Simulation summary

When Y3In3ZrTe8 (R-3m) is calculated with PBEsol, the V/N is 32.8 Å³/atom.
When Be3N2 (P63/mmc) is calculated with r²SCAN, the V/N is 6.8 Å³/atom. When Be3N2 (Ia-3) is measured, the volume is 6.75 Å³/atom (diffraction).
We ran MACE-MPA-0+D3(BJ) (machine-learned potential) on Ga2GeSe (I-42d) and found that its V/N is 23.7 Å³/atom.
We ran r²SCAN on Fe2CoNi3 (P2/m) and found that its V/N is 11.0 Å³/atom.
We ran HSE06+D3(BJ) on Ti4S5Te3 (P3m1) (remark: doubtful: it includes the strain energy of another functional's geometry) and found that its enthalpy of formation is -1.21 eV/atom.
When SnCdTe2 (P3m1) is calculated with vdW-DF3-opt1, the V/N is 32.2 Å³/atom.
We ran PET-OMAD-S (machine-learned potential) on KCuInGaTe4 (I-4) and found that its elastic stiffness coefficient c11 is 50.52 GPa, its elastic stiffness coefficient c12 is 36.00 GPa, its elastic stiffness coefficient c13 is 29.33 GPa, its elastic stiffness coefficient c33 is 26.28 GPa and its elastic stiffness coefficient c44 is -11.60 GPa.
When Pd5PtAg2 (P2/m) is calculated with PET-OMAD-S (machine-learned potential), the bulk modulus is 174 GPa.
We ran PBEsol on BaSr3Mg2Sb4 (Cm) (remark: doubtful) and found that its ε_s is 16.3.
We ran AFQMC on KHBrI (Pm) and found that its cohesive energy is 2.445 eV/atom.
We ran HSE06 on stannite Cu2CdSiTe4 (I-42m) (-3% uniaxial strain along [100], other dimensions held) and found that its calculated bandgap energy is 1.34 eV.
We ran r²SCAN on ZnInGaSe2STe (P1) and found that its V/N is 26.9 Å³/atom.
We ran SG4 on SrCa3Rh6Zn2 (R3m) and found that its electronic density of states near the Fermi level (within about 0.4 eV) is 0.890 states/eV per atom and its enthalpy of mixing ΔH_mix from the R-3m end members Sr2Rh3Zn and Ca2Rh3Zn is 4.566 meV atom⁻¹.
We ran PBEsol on Ti4AlGe (I422) and found that its elastic stiffness coefficient c33 is 260.6 GPa, its elastic stiffness coefficient c44 is 91.34 GPa, its isotropic Poisson ratio (VRH) is 0.268, its longitudinal sound speed in the polycrystalline material is 6.622 km s⁻¹, its transverse acoustic velocity v_T in polycrystalline form is 3.726 km s⁻¹ and its θ_D from elastic constants is 488.3 K.
When GeSi5C6 (P31m) is calculated with PBEsol (remark: without LO-TO splitting), the highest-frequency Γ mode without LO–TO splitting is 839 cm^-1.
We ran MACE-MPA-0 (machine-learned potential) on Pb4CdS3Se2 (I4mm) (+2.25% biaxial strain in the (110) plane, other dimensions held) (remark: without LO-TO splitting) and found that its highest-frequency Γ mode without LO–TO splitting is 222 cm^-1.
We ran PBEsol on L10 VIr (+0.5% biaxial strain in the (100) plane) and found that its electronic density of states near the Fermi level (within about 0.2 eV) is 1.088 states/eV per atom, its ⟨v_F⟩ is 4.503 10⁵ m/s, its strain energy is 1.280 meV atom⁻¹ and its avg. in-plane stress (+ = tension) is 2.958 GPa.
When Mg2Hg2ZnS5 (R3m) (-1.5% biaxial strain in the (11-20) plane) is calculated with r²SCAN+rVV10, the V/N is 22.7 Å³/atom.
When Mo3IrPt2 (P4/mmm) is calculated with SCAN, the electronic density of states near the Fermi level (within about 0.2 eV) is 0.650 states/eV per atom.
When Mg2Hg3O5 (I4/mmm) is calculated with MACE-MPA-0 (machine-learned potential), the V/N is 13.5 Å³/atom.
We ran HSE06 on Rb2NaRhI5Br (Cm) (remark: doubtful: it includes the strain energy of another functional's geometry) and found that its enthalpy of mixing ΔH_mix from the P-3m1 end members Rb2NaRhBr6 and Rb2NaRhI6 is 2.026 meV atom⁻¹.
We ran HSE06 on BaScZn4 (Pmmm) and found that its θ_D from elastic constants is 247.4 K.
We ran PBEsol on Ti5VCN5 (P3m1) (remark: without LO-TO splitting) and found that its highest-frequency Γ mode without LO–TO splitting is 683 cm^-1.
We ran r²SCAN+rVV10 on TaReS2Se2 (P3m1) and found that its enthalpy of formation is -0.69 eV/atom.